DFT results

wurtzite InP (P63mc), at a pressure of 1.5 GPa / GW (G0W0@PBE) / computed band gap Eg 1.22 eV; vs observed: InP (P63mc): band gap 1.42 eV (nanostructure, 300 K, photoluminescence)
TiWCo4 (F-43m) / r2SCAN meta-GGA / computed band gap Eg 0.00 eV